Computed values

| crystal | space group | case | expt. | method | result |
|---|---|---|---|---|---|
| TiS5 | Cmcm | sheet, 1 layer | - | rVV10 | workfunction 5.36 eV |
| ordered YP$_{0.8}$Sb$_{0.2}$ | No. 166 | (11-20) surface plane, slab thickness = 4.0 Å | - | DFT-PBEsol | electron affinity 3.51 eV |
| cubic scandium oxide | - | Br atom occupying an O lattice site, substituted fraction x = 1/24 | - | DFT-r2SCAN | substitution energy 6.64 eV |
| InGa$_5$P$_6$ | No. 25 | Al atom occupying a Ga lattice site (site 1 of 3), 5% Al doping | - | DFT-HSE06 | calculated largest eigenvalue gap in the neighborhood of the Fermi level 2.160 eV; calculated HOMO-LUMO energy gap ΔE$_{HL}$ 2.160 eV |
| monoclinic Pt$_3$Si | - | Sb atom occupying a Si lattice site, substituted fraction x = 1/8 | - | DFT-PBEsol | substitution energy 2.00 eV |
| cesium hydrosulfide | No. 87 | (101) surface plane, slab thickness = 12.0 Å | - | DFT-PBEsol | ionization potential (IP) 4.39 eV |
| BaMgBiF | No. 129 | (100) surface plane, slab thickness = 7.0 Å | - | DFT-PBEsol | E$_{surf}$ 0.64 J m⁻² |
| tetragonal yttrium niobate | No. 88 | - | YNbO4 (C2/c): volume = 12.22 Å³/atom (diffraction) | DFT (LDA) | average volume per atom 11.8 Å³ per atom |
| ScPtGe | No. 62 | (001) surface plane, slab thickness = 3.7 Å | - | DFT-r2SCAN | mean nearest-neighbour distance 2.617 angstrom; distance between the top and bottom atomic planes of the slab 2.306 angstrom; smallest interatomic separation 2.533 angstrom |
| Ba$_2$OsH$_6$ | No. 225 | (111) surface plane, slab thickness = 13.8 Å | - | DFT-HSE06 | calculated electronic band gap 2.46 eV |
| ordered Ga$_{0.7}$Al$_{0.3}$ | No. 12 | - | - | DFT-r2SCAN | smallest interatomic separation 2.795 angstrom |
| Pt$_2$Pd$_2$Sn | - | (100) thin film, ~9 Å slab cut parallel to {100} of the tetragonal parent structure, with Co occupying the outermost Pd sites | - | BEEF-vdW | density of states N(E) averaged over approximately E$_F$ ± 0.2 eV 0.792 states/eV per atom; electron spin polarization in an energy window around E$_F$ -39.97 %; largest single-site spin moment (m$_{max}$) 1.965 μB |